DFT results

wurtzite BeTe in P63mc, at 4 GPa
functional: PET-OMat-S (machine-learned potential)
remark: without LO-TO splitting
highest-frequency Γ mode without LO–TO splitting: 544 1/cm
expt.: BeTe (F-43m): highest zone-centre phonon 461 cm⁻¹ (film, Raman scattering)

Al7P2As5 in R3m
functional: DFT-PBEsol
C13: 40.26 GPa
C33: 147.9 GPa
C44: 36.30 GPa
ν_VRH: 0.271
theoretical Vickers hardness (H_v, empirical model): 6.230 GPa
speed of sound (longitudinal, polycrystalline): 6.255 km/s

monoclinic BaSn2Te4Tl2 in C2/m, monoclinic, +3% uniaxial deformation along [010]
functional: DFT-PBEsol
remark: without LO-TO splitting
highest-frequency Γ mode without LO–TO splitting: 144 1/cm

rhombohedral ordered In0.25Al0.75N in R3m, rhombohedral
functional: DFT (r2SCAN)
lowest q = 0 optical phonon frequency ν_opt (minus sign if imaginary): 94.02 1/cm
orientation-averaged phonon thermal conductivity at room temperature: 83.22 W m-1 K-1
basal-plane (⊥ c) lattice thermal conductivity at room temperature: 110.6 W m-1 K-1
orientation-averaged phonon thermal conductivity at room temperature for isotopically pure material: 83.67 W m-1 K-1

trigonal In2Se (indium(I) selenide) in P-3m1, trigonal
functional: DFT (LDA)
density of electronic states g(E) within roughly 0.2 eV on either side of the Fermi level: 0.299 states/eV per atom
Fermi-surface average of v_F: 8.982 10⁵ m/s

monoclinic ordered TiTe0.75Se0.25 in C2, monoclinic, with the lattice vectors of Hf4Te3Se
functional: DFT (r2SCAN)
lowest q = 0 optical phonon frequency ν_opt (minus sign if imaginary): 71.85 1/cm

trigonal AsGa3N3Sb in P3m1, trigonal
functional: hybrid DFT (HSE06)
V/N: 15.8 Å³/atom

hexagonal Ba2CaCl6 in P-62m, hexagonal
functional: hybrid DFT (HSE06)
calculated band gap E_g: 5.48 eV

CuAg4Sn in C2/m
functional: BEEF-vdW
V/N: 18.6 Å³/atom

tetragonal BaCuO2SeSr in I4/mmm, tetragonal
functional: OFR2
ΔE_f: -1.93 eV atom⁻¹

Tl4As3Bi in Amm2
functional: AM05
ΔE_f: 0.17 eV atom⁻¹

rhombohedral LaPd2Si in R-3m, rhombohedral
functional: DFT-PBEsol
V/N: 19.6 Å³/atom